YIn2F4 (space group I4/mmm) by DFT-r2SCAN → volume 24 Å³/atom
Cs5NiAs2 (space group Cmcm) by r²SCAN+rVV10 → volume 40 Å³/atom
PbBiInCl6 (space group P-31c) by r²SCAN+rVV10 → volume 33 Å³/atom
Hf2Pt3Zn (space group P4mm) by DFT-r2SCAN → volume 17 Å³/atom
Co2O3F (space group Cmce) by r²SCAN+U → volume 10 Å³/atom
Rb2TlRhBr6 (space group Fm-3m) by r²SCAN+rVV10 → volume 33 Å³/atom
Gd2Co2Hg (space group Cmmm) by DFT-r2SCAN → volume 21 Å³/atom
BaHg2O2Cl2 (space group P4/mbm) by DFT-r2SCAN → volume 22 Å³/atom
Ni4PdN (space group C2/c) by DFT-r2SCAN → volume 11 Å³/atom
cubic antiperovskite Sr3SiO (space group Pm-3m) by r²SCAN+rVV10 → volume 25 Å³/atom [experiment: Sr3SiO (Pnma): volume 25.54 Å³/atom (diffraction)]
LiPF (space group P-3m1) by r²SCAN+rVV10 → volume 14 Å³/atom
SrBiSb (space group P21/m) by r²SCAN+rVV10 → volume 33 Å³/atom
HfNb2Cr8Al (space group R3m) by DFT-r2SCAN → volume 14 Å³/atom
Y8Bi3SbTe4 (space group R-3m) by r²SCAN+rVV10 → volume 30 Å³/atom
PrAgOSe (space group P4/nmm) by DFT-r2SCAN → volume 20 Å³/atom
NaCrPu2N4 (space group Cmcm) by DFT-r2SCAN → volume 15 Å³/atom
Ba3Sn2N2 (space group P2_1/m) by r²SCAN+rVV10 → volume 29 Å³/atom
CsMoF4 (space group P21/c) by r²SCAN+U → volume 18 Å³/atom
Sr13Mn8O30 (space group P-1) by r²SCAN+U → volume 13 Å³/atom
K2Pd3PaS6 (space group Fmmm) by DFT-r2SCAN → volume 24 Å³/atom
Cu2GeSe3 (space group P31m) by DFT-r2SCAN → volume 22 Å³/atom [experiment: Cu2GeSe3 (Cc): volume 21.48 Å³/atom (293 K, diffraction)]
EuNpO3 (space group Pnma) by r²SCAN+U → volume 16 Å³/atom
BaPtAs2 (space group Cm) by r²SCAN+rVV10 → volume 26 Å³/atom
Li3AuHg2In3 (space group P-62m) by DFT-r2SCAN → volume 20 Å³/atom
Ta3Zn2N (space group P4132) by DFT-r2SCAN → volume 14 Å³/atom
ZrNiAs (space group P-6m2) by DFT-r2SCAN → volume 16 Å³/atom
Rb2KCeCl8 (space group P-1) by r²SCAN+rVV10 → volume 31 Å³/atom
K3LiPu2O9 (space group P-3m1) by r²SCAN+U → volume 14 Å³/atom
NaEuTi2O6 (space group Pmn2_1) by DFT-r2SCAN → volume 11 Å³/atom
Sr2Zn3(PO4)2(TeO3)2 (space group P2_1/c) by DFT-r2SCAN → volume 14 Å³/atom
Ni15PtGe4 (space group P4/mmm) by DFT-r2SCAN → volume 11 Å³/atom
YPd4Au (space group F-43m) by DFT-r2SCAN → volume 17 Å³/atom